Compound; Space group; Theory; Volume [Å³ per atom]; experiment
Zr3AsS4; R-3m; r2SCAN; 23; -
Ta3VNi2; Fmm2; r2SCAN; 15; -
ZrNi3Ga2; P63/mmc; r2SCAN; 14; -
Li2CaRh2Ga2; R-3m; r2SCAN+rVV10; 17; -
Cs2MgH4; I4/mmm; r2SCAN+rVV10; 19; Cs2MgH4 (Pnma): volume = 23.59 Å³/atom (diffraction)
YB3O6; P21; r2SCAN; 8; -
Cs3Sr2F7; I4/mmm; r2SCAN+rVV10; 22; -
BaSc35As25S10; Pmm2; r2SCAN; 20; -
PrRh4B4; P4_2/nmc; r2SCAN; 12; -
BaTbCuSeS2; Cmcm; r2SCAN; 25; -
SmRu2Si2; P4/nmm; r2SCAN; 17; -
Mg5Ni2ZnSb2Te4; R3m; r2SCAN+rVV10; 22; -
Ca2Pt; I4/mcm; r2SCAN+rVV10; 26; -
MnRhB2; Amm2; r2SCAN; 9; -
Ru2Si3; Pbcn; r2SCAN+rVV10; 14; volume = 13.45 Å³/atom (diffraction)
Ta4FeSi; P4/mcc; r2SCAN; 16; -
AgBe4Au7O16; C2/m; r2SCAN+rVV10; 12; -
LiMn31Si8B12; Pm; r2SCAN; 11; -
Ca6Zr7Tc(BO3)14; R-3; r2SCAN; 11; -
Li3SbO4; P2/c; r2SCAN; 9; volume = 9.49 Å³/atom (293 K, diffraction)
Ta7C8; Fm-3m; r2SCAN; 12; -
KIr2Si2; I4/mmm; r2SCAN; 18; -
NaSr3Ti4O12; Im-3m; r2SCAN; 12; -
CoNi2Ga4; I4/mmm; r2SCAN; 13; -